DFT results

HfZrSe2Te2 (Pm) / PBE+D3(BJ) / lattice constant a 6.359 Å / lattice constant b 3.795 Å / lattice constant c 6.585 Å
Ta2O5 (Pmmn), molybdenum replacing tantalum, 12.5% Mo substitution / DFT-PBE / lattice constant a 3.882 Å / lattice constant b 13.04 Å / lattice constant c 3.912 Å / mean distance from the doped site to its 6 nearest neighbours 1.984 Å / change in volume per atom -0.215 %
PtZnGa2Al2 (R3m), cadmium replacing aluminum (4-fold site), 25% Cd substitution / DFT-PBEsol / lattice constant a 4.199 Å / lattice constant c 20.95 Å / mean distance from the doped site to its 4 nearest neighbours 2.654 Å / change in volume per atom 2.798 %
TiRhCu2Al8 (P422) / DFT-PBEsol / lattice constant a 6.129 Å / lattice constant c 4.948 Å
TlNaF2 (R-3m), lead replacing sodium, 1 out of 7 / DFT-PBEsol / lattice constant a 3.448 Å / lattice constant c 19.65 Å / mean distance from the doped site to its 6 nearest neighbours 2.441 Å
TiSTe (P3m1) / PBE+D3(BJ) / lattice constant a 3.515 Å / lattice constant c 6.107 Å / density 5.272 g/cm³ / mean distance to the nearest neighbour 2.521 Å / mean distance from Te to its 3 nearest neighbours 2.778 Å
lonsdaleite-type Sn, substitutional arsenic atom, 1 out of 36 / DFT-PBEsol / lattice constant a 4.605 Å / lattice constant c 7.548 Å / mean distance from the doped site to its 4 nearest neighbours 2.743 Å / change in volume per atom -0.668 %
Hf4Zr2C3N3 (Cm), boron replacing carbon (site 2 of 3), 8.33% B substitution / DFT-PBE / lattice constant a 17.00 Å / lattice constant b 3.275 Å / lattice constant c 5.674 Å / mean distance from the doped site to its 6 nearest neighbours 2.328 Å / change in volume per atom 0.464 %
PbCdSSe (R3m), indium replacing lead, 1 out of 7 / DFT-PBEsol / lattice constant a 4.087 Å / lattice constant c 22.86 Å / mean distance from the doped site to its 3 nearest neighbours 2.716 Å / change in volume per atom -0.772 %
Cd2SSe (R3m), antimony replacing selenium, 14.3% Sb substitution / DFT-PBEsol / lattice constant a 4.198 Å / lattice constant c 20.90 Å / mean distance from the doped site to its 4 nearest neighbours 2.718 Å / change in volume per atom 1.249 %
HfTiN (Cmmm), carbon replacing nitrogen (next to 4 Hf and 2 Ti), 1 out of 8 / DFT-PBE / lattice constant a 7.040 Å / lattice constant b 7.564 Å / lattice constant c 3.165 Å / mean distance from the doped site to its 6 nearest neighbours 2.208 Å / change in volume per atom 0.732 %
Pd2GeSi (P21) / DFT-PBEsol / lattice constant a 4.974 Å / lattice constant b 4.729 Å / lattice constant c 5.098 Å / density 8.740 g/cm³ / mean distance to the nearest neighbour 2.488 Å / β of the conventional cell 96.39 °
Pb2Sn2S3Se (R3m), arsenic replacing sulfur (next to 6 Sn), 1 out of 12 / DFT-r2SCAN / lattice constant a 4.186 Å / lattice constant c 41.40 Å / mean distance from the doped site to its 6 nearest neighbours 2.892 Å / change in volume per atom -1.280 %
theta-Al2O3 / DFT-PBEsol / lattice constant a 11.83 Å / lattice constant b 2.923 Å / lattice constant c 5.641 Å [observed: a = 11.86, c = 5.63 Å (powder, X-ray diffraction, on the paper's own axes)]
Cd3S2Se (P3m1), arsenic replacing selenium (site 1 of 2), 1 out of 6 / DFT-r2SCAN / lattice constant a 4.207 Å / lattice constant c 20.77 Å / mean distance from the doped site to its 4 nearest neighbours 2.581 Å / change in volume per atom -0.208 %
W2GeSi3 (Cmmm), V substituting for W (next to 10 Si), 1 in 8 / DFT-PBEsol / lattice constant a 6.435 Å / lattice constant b 15.80 Å / lattice constant c 3.218 Å / mean distance from the doped site to its 10 nearest neighbours 2.572 Å / change in volume per atom -0.745 %
pyrite-type ZnSe2 (Pa-3) / DFT-PBE / lattice constant a 6.354 Å / density 5.782 g/cm³ / mean distance to the nearest neighbour 2.487 Å / shortest distance between two atoms 2.395 Å [observed: a = 6.293 Å]
BiInAsSb (R3m) / DFT-PBEsol / lattice constant a 4.124 Å / lattice constant c 21.90 Å / density 8.038 g/cm³ / mean distance to the nearest neighbour 2.942 Å / shortest distance between two atoms 2.896 Å
NbMo3CN3 (P3m1) / DFT-PBEsol / lattice constant a 2.872 Å / lattice constant c 11.36 Å
SiGe5N8 (Pm), carbon replacing nitrogen (site 1 of 8), 1 out of 16 / DFT-r2SCAN / lattice constant a 8.024 Å / lattice constant b 3.047 Å / lattice constant c 8.034 Å / mean distance from the doped site to its 3 nearest neighbours 1.877 Å / change in volume per atom 1.329 %
ScGaN2 (P3m1) / DFT-PBE / lattice constant a 3.368 Å / lattice constant c 10.72 Å / density 4.498 g/cm³ / mean distance to the nearest neighbour 2.016 Å / shortest distance between two atoms 1.968 Å
CdHgZnS3 (P3m1) / DFT-PBE / lattice constant a 4.088 Å / lattice constant c 10.09 Å
La2PbSnO6 (R-3), indium replacing lead, 1 out of 4 / DFT-PBE / lattice constant a 6.192 Å / lattice constant c 14.75 Å / mean distance from the doped site to its 6 nearest neighbours 2.461 Å / change in volume per atom -1.518 %
Ti2GaAs3 (P-6m2), cadmium replacing gallium, 1 out of 4 / DFT-PBE / lattice constant a 3.647 Å / lattice constant c 10.05 Å / mean distance from the doped site to its 6 nearest neighbours 2.914 Å / change in volume per atom -1.373 %
AlSc2InN4 (P2/m) / DFT-r2SCAN / lattice constant a 5.487 Å / lattice constant b 3.169 Å / lattice constant c 5.382 Å / density 5.418 g/cm³ / mean distance to the nearest neighbour 2.185 Å / mean distance from Al to its 6 nearest neighbours 2.163 Å
rhombohedral KNbO3 (R3m), Ti substituting for Nb, 1 in 7 / DFT-r2SCAN / lattice constant a 5.662 Å / lattice constant c 6.951 Å / mean distance from the doped site to its 3 nearest neighbours 1.884 Å / change in volume per atom -1.126 %
Fe2Co3Ag3 (P4mm), nickel replacing iron (4-fold site), 12.5% Ni substitution / DFT-PBEsol / lattice constant a 3.816 Å / lattice constant c 7.178 Å / mean distance from the doped site to its 4 nearest neighbours 2.399 Å / change in volume per atom -0.221 %
SnSSe (C2), antimony replacing tin (next to 2 S and 4 Se), 1 out of 8 / DFT-r2SCAN / lattice constant a 12.95 Å / lattice constant b 7.558 Å / lattice constant c 7.582 Å / mean distance from the doped site to its 6 nearest neighbours 2.731 Å / change in volume per atom 0.265 %
CaLaCd2, (110) surface slab, ca. 11 Å thick / DFT-PBEsol / lattice constant a 5.399 Å / lattice constant b 7.635 Å / mean distance to the nearest neighbour 3.216 Å / height between the outermost atoms 8.276 Å
MnTe (P63/mmc) / DFT (LDA) / lattice constant a 3.957 Å / lattice constant c 5.095 Å / density 8.775 g/cm³ / mean distance to the nearest neighbour 2.581 Å / shortest distance between two atoms 2.547 Å [observed: MnTe (hexagonal, P63/mmc): density = 6 g/cm³ (298 K)]
Na3OCl (Pm-3m), sulfur replacing chlorine, 1 out of 8 / DFT-r2SCAN / lattice constant a 4.459 Å / mean distance from the doped site to its 12 nearest neighbours 3.053 Å / change in volume per atom 0.116 %
Ca2NCl (R-3m) / DFT-PBEsol / lattice constant a 3.614 Å / lattice constant c 19.58 Å [observed: a = 3.666, c = 19.711 Å]